First-principles data

The (110) surface plane of AlPt$_2$Mg (space group P4/mmm) (t$_{film}$ = 4.1 Å) was studied in r2SCAN meta-GGA, where its work function Φ equals 4.44 eV.
Al$_6$CuLi$_3$Ni$_2$Y$_6$ (space group P-6) was studied in PBEsol+DMFT, where its largest lasting magnetic moment of any d shell in the paramagnetic regime equals 0.057 μ_B, its instantaneous d-shell moment (maximum over sites) equals 0.990 μ_B and its mass enhancement factor equals 1.030.
Within HSE06 hybrid DFT, Bi$_8$CdAg$_3$S$_{15}$ (space group P1) (middle pair) (remark: doubtful: it includes the strain energy of another functional's geometry) is found to have a pair interaction energy E$_{int}$ (negative values indicate attraction) of 0.675 eV.
A neutral Cu interstitial in SrCu12 (space group C2/m) (26-atom cell, Cu-rich) was studied in GGA-PBEsol, where its ΔE$_f$ equals 1.49 eV.
The (101) surface plane of RuNb$_8$ (space group I4/mmm) (t$_{film}$ = 9.2 Å) was studied in HSE06 hybrid DFT, where its electronic density of states near the Fermi level (within about 0.2 eV) equals 0.733 states/eV per atom.
Ni$_\text{Pb}$ in galena (PbS) (space group Fm-3m) (site fraction 1/16) was studied in BLYP, where its total spin magnetic moment of the cell equals 2 μ_B and its largest local spin magnetic moment μ$_{spin}$ equals 1.228 μ_B.
Within HSE06+D3, GaIn$_2$Bi$_2$SbSe$_9$ (space group Cm) is found to have a theoretical density of 6.413 g/cc, a nearest-neighbor distance averaged over all atoms of 2.675 angstrom, a lattice constant a of 21.09 angstrom, a b-axis lattice constant of 3.906 angstrom, a c of 9.965 angstrom and a β (conventional cell) of 102.2 degrees.
Within r2SCAN meta-GGA, Br$_\text{P}$ in chalcopyrite ZnSiP$_2$ (space group I-42d) (site fraction 1/16) is found to have a ΔE$_{sub}$ of 2.23 eV.
A two-dimensional structure of CrCu$_2$Se$_4$ (space group I-42m) (layer number N = 1) was studied in r2SCAN+rVV10, where its energy of cleavage equals 0.37 J/m².
Within PET-MAD-S 1.6+D3(BJ) (machine-learned potential), W2SnS4Se2 (space group Cm) is found to have a G$_H$ of 30.52 GPa, an E$_{VRH}$ of 75.43 GPa and a ν$_{VRH}$ of 0.235.
Within GGA-PBEsol, the (110) surface plane of Zn$_5$Pd (space group Amm2) (t$_{film}$ = 3.5 Å) is found to have a nearest-neighbor distance averaged over all atoms of 2.512 angstrom, an extent of the slab's atomic coordinates along the surface normal of 3.631 angstrom and a minimum atomic pair distance r$_{min}$ of 2.487 angstrom.
Within r2SCAN+D3(BJ), neutral B$_\text{i}$ in WV (space group Pm-3m) (supercell size: 32 atoms, chemical potential limit: W-rich) is found to have a ΔE$_f$ of 0.87 eV.
A neutral Au-on-Cu antisite (next to 1 Au, 1 In and 6 Sn) in Au2Cu3InSn6 (space group R-3) (24-atom cell, from the pure elements) was studied in r2SCAN+SOC (remark: doubtful: it includes the strain energy of another functional's geometry), where its ΔE$_f$ equals -0.28 eV.
Within HSE06 hybrid DFT, the (100) surface plane of AgBaSF (space group P4/nmm) (t$_{film}$ = 8.4 Å) is found to have an ionization potential (IP) of 4.49 eV.
The (010) surface plane of InSc$_3$Mg (space group Cmcm) (t$_{film}$ = 10.3 Å) was studied in LDA (VWN) (remark: doubtful: it includes the strain energy of another functional's geometry), where its surface energy σ equals 1.52 J/m².
Within GGA-PBEsol, ScLuO$_3$ (space group P6$_3$/mmc) is found to have a static k value of 23.0.
Within GGA-PBEsol, the (110) surface plane of zircon-type DyAsO$_4$ (t$_{film}$ = 5.0 Å) (remark: doubtful: the cell isn't fully relaxed) is found to have an electron affinity (EA) of 5.97 eV.
Within PBEsol+U, the neutral manganese vacancy (VMn) in MnCO3 (space group P2/c) (40-atom cell) (remark: not the ground state) is found to have a total spin magnetic moment of the cell of 33 μ_B and a largest local spin magnetic moment μ$_{spin}$ of 4.650 μ_B.
Within GGA-PBEsol, Zn$_2$CaSrCl$_8$ (space group I-4) (remark: doubtful) is found to have a hole eff. mass (directional harmonic avg.) of 1.497 mₑ.
A two-dimensional structure of ZrOTe (space group P4/nmm) (layer number N = 1) was studied in HSE06+D3, where its ionization potential (IP) equals 5.66 eV.
Neutral Bi$_\text{i}$ in ikunolite (Bi$_4$S$_3$) (28 atoms per supercell) was studied in rVV10, where its electronic density of states near the Fermi level (within about 0.4 eV) equals 0.248 states/eV per atom.
Within r2SCAN+D3(BJ), a sheet of ZrSn4S10 (space group C2/m) (2 layers) (remark: doubtful) is found to have a m$_e$* of 1.04 mₑ.
Sb$_\text{Pb}$ (next to 5 S and 1 Se) in Pb$_3$S$_2$Se (space group P4/mmm) (site fraction 1/12) was studied in r2SCAN meta-GGA, where its calculated largest gap near E$_F$ equals 0.385 eV and its calculated gap between the highest occupied and lowest unoccupied levels equals 0.000 eV.
TiHoGe (space group P4/nmm) was studied in GGA-PBEsol, where its volume per atom equals 20.4 A^3/atom. Measurements on TiHoGe (P4/nmm) find a volume of 20.34 Å³/atom (diffraction).
Mo$_9$W$_{10}$Hf$_2$C$_{21}$ (space group P-62m) (far configuration) was studied in r2SCAN meta-GGA (remark: doubtful), where its pair interaction energy E$_{int}$ (negative values indicate attraction) equals -0.041 eV.
VTe$_5$ (space group Cmcm) was studied in HSE06+D3(BJ), where its magnetization M equals 0.17 μB/atom.
The (11-20) surface plane of LiNbO3-type SnMgO$_3$ (t$_{film}$ = 5.3 Å) was studied in GGA-PBEsol, where its electron affinity (EA) equals 5.05 eV.
Within PBEsol+D3(BJ), the (010) surface plane of AlGa$_3$InP$_5$ (space group Cm) (t$_{film}$ = 7.8 Å) is found to have an electron affinity (EA) of 4.18 eV.
orthorhombic Ru2CaBaO6 (space group Pmn21) was studied in PBEsol+DMFT, where its calculated E$_{gap}$ equals 0.00 eV.
Within AM05, a neutral As vacancy (site 4 of 4) in In5AlP2As4 (space group P3m1) (48-atom cell, from the pure elements) (remark: doubtful: it includes the strain energy of another functional's geometry) is found to have a ΔE$_f$ of 2.52 eV.
Within PET-OMat-S (machine-learned potential), V$_2$WO$_5$N (space group Pc) (far configuration) is found to have a pair interaction energy E$_{int}$ (negative values indicate attraction) of -0.091 eV.
Sn$_2$ZnMgP$_4$O$_{16}$ (space group C2/m) was studied in GGA-PBEsol, where its m$_e$* equals 0.48 mₑ.